Computed values

C5H9NO3S [P1], at 1.5 GPa; optB88-vdW; V/N 8.4 Å^3/atom [experimental value: C5H9NO3S (P1) at ambient pressure: volume = 9.70 Å³/atom (298 K, diffraction)]
rhombohedral F3O3SeTl3 [#160]; DFT-r2SCAN; optical reflectance for 589 nm light 18.71 %; index of refraction n for 193 nm light 2.270; extinction coefficient κ (λ = 193 nm) 0.932
Al4SnSiTe2 [I-4]; TASK; computed E_g^dir 1.832 eV
ilmenite-type NiO3Ti, under uniaxial strain of +1% in the [0001] direction; MACE-MPA-0 (machine-learned potential); elastic strain energy 0.702 meV atom⁻¹; σ_uniaxial (tensile > 0) 2.155 GPa
monoclinic CCa2Fe2Pb2 [#12]; PET-OMat-S (machine-learned potential); G_Hill 22.62 GPa; VRH Young's modulus 58.83 GPa; Hill-averaged Poisson ratio 0.301; longitudinal sound velocity v_l (polycrystalline) 3.366 km s⁻¹; polycrystalline transverse sound velocity 1.797 km s⁻¹; elastic Debye temperature θ_D 216.8 K
orthorhombic PbRb2Te2 [#72], (001) biaxial strain, ε_∥ = +1.5%, ε_⊥ = 0; DFT-r2SCAN (remark: doubtful); electron effective mass m* 0.97 mₑ
orthorhombic LaNiO3 [#74], -4.5% (001) biaxial strain; SOGGA; DOS within ~0.2 eV of E_F 0.278 states/eV per atom; elastic strain energy 44.93 meV atom⁻¹; ⟨σ_∥⟩ (tension positive) -15.64 GPa
C11b Cr2Al [I4/mmm]; HSEsol; DOS within ~0.2 eV of E_F 0.457 states/eV per atom; average v_F 5.028 10⁵ m/s
cubic Ag [#229], P = 2.5 GPa; rSCAN; V/N 17.0 Å^3/atom [experimental value: Ag (Fm-3m) at ambient pressure: volume = 17.06 Å³/atom (diffraction)]
hexagonal ordered ZrSe1.5Te0.5 [#187]; rev-vdW-DF2; formation enthalpy -1.10 eV per atom
trigonal Pt2Se10Sn2Ta [#164], under uniaxial strain of +0.8% in the [1-100] direction; SCAN+rVV10; computed bandgap 0.00 eV
tetragonal Ge2Hf2Ir [#127], constrained to the Ta2IrGe2 lattice; DFT-PBEsol; DOS within ~0.2 eV of E_F 0.455 states/eV per atom
tetragonal Ga4GePb4S12 [#114], +2.4% (001) biaxial strain; DFT-HSE06; ε_⊥ (normal to the (001) plane) -1.611 %
rhombohedral F6FeRb [#166]; DFT-HSE06; V/N 16.1 Å^3/atom
tetragonal Co2MnPd [#129]; DFT-PBEsol (remark: without LO-TO splitting); highest Γ-point phonon frequency 276 cm⁻¹
tetragonal MnPd [#123], under uniaxial strain of -0.75% in the [001] direction; DFT-PBEsol; V/N 14.0 Å^3/atom [experimental value: unstrained MnPd (P4/mmm): volume = 14.84 Å³/atom (diffraction)]
monoclinic Cu2NiTi [#11]; DFT-PBEsol; DOS within ~0.2 eV of E_F 0.682 states/eV per atom; G_Hill 49.75 GPa; VRH Young's modulus 135.9 GPa; energy per atom referenced to the P4/nmm structure 40.20 meV atom⁻¹; Hill-averaged Poisson ratio 0.365; longitudinal sound velocity v_l (polycrystalline) 5.428 km s⁻¹
rhombohedral Ru7W6 [#166]; PET-OMat-S (machine-learned potential) (remark: without LO-TO splitting); highest Γ-point phonon frequency 315 cm⁻¹
orthorhombic HfO3 [#63], -0.5% (010) biaxial strain; r2SCAN+D3(BJ); median optical transition energy E_med 10.12 eV; elastic strain energy 0.768 meV atom⁻¹; ⟨σ_∥⟩ (tension positive) -1.810 GPa
rhombohedral Cr2HfN5Ti2 [#160], +0.8% (0001) biaxial strain; HSE12; DOS within ~0.2 eV of E_F 0.137 states/eV per atom; spin polarization near E_F -18.34 %; largest single-site spin moment (m_max) 2.618 μB; elastic strain energy 2.328 meV atom⁻¹; ⟨σ_∥⟩ (tension positive) 4.721 GPa
monoclinic MoReSe6Ti [#8]; rev-vdW-DF2; V/N 20.6 Å^3/atom
orthorhombic SnTi3 [#63], -1.5% (001) biaxial strain; vdW-DF-cx; V/N 17.2 Å^3/atom
monoclinic Al2Cl2SSe [#6], under uniaxial strain of -1.2% in the [010] direction; r2SCAN+D4; electron effective mass m* 0.47 mₑ
tetragonal CuHf5Mn4 [#123], +2.4% uniaxial deformation along [110], cell otherwise fixed; DFT-PBEsol; magnetization M 0.20 μB per atom
tetragonal AgAlCu2Te4 [#121]; MACE-MPA-0 (machine-learned potential); formation enthalpy -0.21 eV per atom
cubic LiPtSn [#216]; MACE-MPA-0 (machine-learned potential); longitudinal sound velocity v_l (polycrystalline) 3.055 km s⁻¹; polycrystalline transverse sound velocity 1.203 km s⁻¹; elastic Debye temperature θ_D 148.8 K
tetragonal Fe4MnV5 [#123], -1.5% (001) biaxial strain; PBEsol+SOC; magnetization M 0.28 μB per atom
monoclinic OTa6 [#12], P = 6 GPa; DFT-HSE06; V/N 15.9 Å^3/atom
tetragonal LaMnNP [#129], FM ordering; optB88-vdW; magnetization M 0.34 μB per atom
NiAs-type MgTe, under uniaxial strain of +0.5% in the [1-100] direction; DFT-PBEsol; hole effective mass m_h* harmonically averaged over directions 0.291 mₑ; elastic strain energy 0.118 meV atom⁻¹; σ_uniaxial (tensile > 0) 0.306 GPa
tetragonal Cl5CuFr2 [#123], -1.5% (001) biaxial strain; DFT-PBEsol; DOS within ~0.2 eV of E_F 0.502 states/eV per atom; spin polarization near E_F 33.20 %; elastic strain energy 0.658 meV atom⁻¹; ⟨σ_∥⟩ (tension positive) -0.189 GPa
triclinic C30H32N2O2 [#2], P = 1 GPa; rVV10; wavenumber of the lowest-lying optical phonon at the Brillouin zone centre (negative if imaginary) 53.98 cm⁻¹